Crystal	Space group	System	Functional	Remark	Theoretical smallest direct gap [eV]	experimental value
2H-AlP	-	P = 1 GPa	r2SCAN+D3(BJ)	-	2.995	AlP (F-43m) at ambient pressure: smallest direct gap = 3.55 eV (300 K)
orthorhombic ordered Ta0.25Nb0.75N	Pmm2, No. 25	P = 1.5 GPa	HSE06	-	1.242	-
trigonal ordered ZnSe0.5Te0.5	P3m1, No. 156	(11-20) plane strained biaxially by +0.75%	PBE	-	0.371	unstrained ZnSe0.5Te0.5 (alloy, F-43m): band gap = 2.12 eV
MoWS2Se2	-	2D sheet, +0.75% equibiaxial in-plane strain	revTPSS	-	1.443	-
B1 LiCl	-	P = 4.5 GPa	r2SCAN	doubtful	8.011	LiCl (NaCl structure, Fm-3m) at ambient pressure: band gap = 9.4 eV
tetragonal ordered Hf0.5Zr0.5O2	P-4m2, No. 115	-	LDA	-	4.324	-
orthorhombic AlGa2SbAs2	Imm2, No. 44	-	PBE+D4	-	0.440	-
ordered GaSe0.5S0.5	-	2D sheet, +4% equibiaxial in-plane strain	PBE	-	1.401	-
orthorhombic Ga4P2AsSb	Pmm2, No. 25	-	PW91	-	0.431	-
orthorhombic FeSe2	-	-	HSE03	-	1.995	-
monoclinic LuYSi2O7	C2, No. 5	-	HSEsol	-	6.330	-
cinnabar-type HgSe	-	in the unit cell of HgS	GW (G0W0@PBE)	-	1.061	unstrained HgSe (F-43m): band gap = 0.0 eV (zero-gap material)
GeSb2Te4	-	2D sheet, +0.75% equibiaxial in-plane strain	PBE	-	0.519	-
hexagonal AlN	P6_3/mmc, No. 194	uniaxial [11-20] strain of -0.75%	HSEsol	-	6.602	AlN (F-43m): smallest direct gap = 5.93 eV (film, spectroscopic ellipsometry)
rhombohedral ordered Al0.5In1.5O3	R3, No. 146	(0001) plane strained biaxially by +1.6%	HSE03	-	2.821	-
orthorhombic tridymite (SiO2)	C2221	-	mBJ	-	8.732	SiO2 (P42/mnm): optical gap = 8.75 eV (single crystal, 290 K, optical absorption threshold)